Calculations on a (101̄0) slab of Y₃Co₈Sn₄ [P6₃mc, #186] with r²SCAN yield a surface energy per unit area of 1.42 J/m2.
With Boltzmann equation in the hybrid HSE06, we obtain for Ni₂Mn₃O₈ [C2/m, #12] (temperature: 300) a mean relative phonon linewidth at 300 K (BTE, HSE06) of 0.92 % and a proportion of lattice thermal conductivity due to interband phonon tunnelling at 300 K (Boltzmann transport, HSE06) of 1.24 %.
With r2SCAN+rVV10, we obtain for a (0 0 1) slab of CsKTe [P4/nmm, #129] a valence band maximum below the vacuum level of 3.24 eV.
With anisotropic Eliashberg theory in r2SCAN, we obtain for Ti₂Pd₃ [Cmcm, #63] an anisotropic Eliashberg Tc with the r2SCAN functional (incl. SOC correction, if any) of 0.3 K.
With r²SCAN, we obtain for Sc₂SnI₂ [R3̄m, #166] a ΔHf of -1.10 eV atom⁻¹.
Calculations on CaZn2N2 [P-3m1] with r²SCAN yield a theoretical band gap of 1.13 eV. As measured, CaZn2N2 (P-3m1) has a band gap of 1.9 eV (crystalline CaZn2N2, powder, 300 K, optical absorption).
With Boltzmann equation in r2SCAN, with Ga's mass set to 190, we obtain for InGaO₃ II (temperature: 300, mass of: Ga, mass: 190.0) an orientation-averaged phonon thermal conductivity at 300 K from the Boltzmann transport equation using r²SCAN and a modified mass for one element of 21.36 W/m-K, a largest principal value of the r2SCAN BTE lattice thermal conductivity tensor at 300 K with the mass of one element artificially altered of 22.64 W/m-K, a lattice thermal conductivity along the least conductive direction at 300 K (BTE, r2SCAN, one element's atomic mass modified) of 18.79 W/m-K, a r2SCAN-BTE phonon thermal conductivity anisotropy factor (highest/lowest direction) at 300 K after changing the atomic mass of one element of 1.20, a direction-averaged κL at 300 K without isotope scattering (r2SCAN phonon BTE, modified atomic mass for one element) of 21.71 W/m-K and an average frequency-normalised phonon broadening at 300 K from Boltzmann transport in r2SCAN with a modified mass for one element of 1.64 %.
Calculations on MgCN2 [R-3m] with HSE06+D3 yield a volume per atom of 10.6 Å^3/atom.
With r2SCAN+rVV10, we obtain for Cs₃HgI₅ [Pbca, #61] a magnetization M of 0.00 μB/atom.
Calculations on NaAuGe [Imm2, #44] with the Boltzmann equation for a metal (on r2SCAN's electron-phonon coupling, with PBEsol's spin-orbit correction) yield an electron mean free path λ at 300 K (r2SCAN, with any SOC correction) of 10.3 nm, a resistivity due to phonon scattering at 300 K, calculated with the r2SCAN functional and any correction for spin-orbit interaction of 19.84 μΩ·cm, a r2SCAN resistivity of a square wire of width 8 nm at 300 K, including any spin-orbit correction of 26.3 μΩ·cm, an electron mean free time in the Drude model at 300 K of 11.6 fs, a resistivity anisotropy ρ_max/ρ_min (r2SCAN, with any spin-orbit correction) of 3.66 and an electrical resistivity due to phonon scattering at 300 K in the direction of highest conductivity (r²SCAN plus any spin-orbit coupling correction) of 12.77 μΩ·cm.
With r²SCAN, we obtain for cubic sodium tungstate an elastic shear modulus of 34 GPa and an E of 86 GPa.
Calculations on ordered Mg₀.₂₅Zn₀.₇₅Te [I4̄2m, #121] with derived from AMSET without the carriers' screening of phonons (r2SCAN's bands fitted to HSE06's, with spin-orbit coupling), and from the phonons' Boltzmann equation (r2SCAN+rVV10) yield a maximum p-type thermoelectric figure of merit at 600 K (κL scaled from 300 K) of 0.127.
With r2SCAN+rVV10, we obtain for Y10Sn3Te3 [P-62m] a theoretical band gap of 0.00 eV.
With r2SCAN+rVV10, we obtain for RbLiZnO₂ [I4̄m2, #119] a theoretical Eg (direct) of 2.95 eV.
With PBE0, we obtain for gamma-sodium hexafluorozirconate a ΔHf of -3.54 eV atom⁻¹.
With r2SCAN+rVV10, we obtain for 1T-HfSe2 [P-3m1] a theoretical density of 7.38 g/cm³, a decomposition energy (negative if stable) of -212 meV/atom and an E_coh of 5.58 eV atom⁻¹. In the lab, it shows a density of 7.46 g/cm³.
Calculations on Mn₆Ga₂C [P4/mmm, #123] with r2SCAN, for the best-conducting or the mean polarisation (remark: above a zero of ε1 at 0.73 eV that is too damped to count) yield a lowest plasmon energy for the most conductive or the average polarisation of 16.69 eV.
With r2SCAN+U, we obtain for the (021) surface of LaMnGaO5 [Pbam] a surface energy per unit area of 1.28 J/m2.
With HSE06, on the structure from r2SCAN+U, we obtain for CuMnVO₄ [Cmcm, #63] an electronic part of the relative permittivity (εel) of 5.05.
Calculations on CaSb₂Te₄ [R3̄m, #166] with r²SCAN yield a ΔHf of -0.60 eV atom⁻¹.
With a fit to the RPA's screening (on r2SCAN's bands), we obtain for Sr₃Sc₂Ge₃O₁₂ [Ia3̄d, #230] an inverse screening radius of 1.40 Å⁻¹.
Calculations on PdZrF₆ [R3̄, #148] with r²SCAN yield a volume per atom of 15.4 Å^3/atom.
Calculations on MgCd3S4 [P-43m] with HSE yield a theoretical band gap of 2.70 eV.
Calculations on Ca₂TaMoO₆ [P2₁/m, #11] with r2SCAN with independent particles and HSE06's gap yield a variation of the optical absorption onset with polarisation of 0.03 eV, an ion-clamped dielectric constant within the independent-particle approximation (IPA) of 5.93, a theoretical maximum solar cell efficiency for a film 30 nm thick of 11.6 % and an α at λ = 589 nm of 0.00 per μm.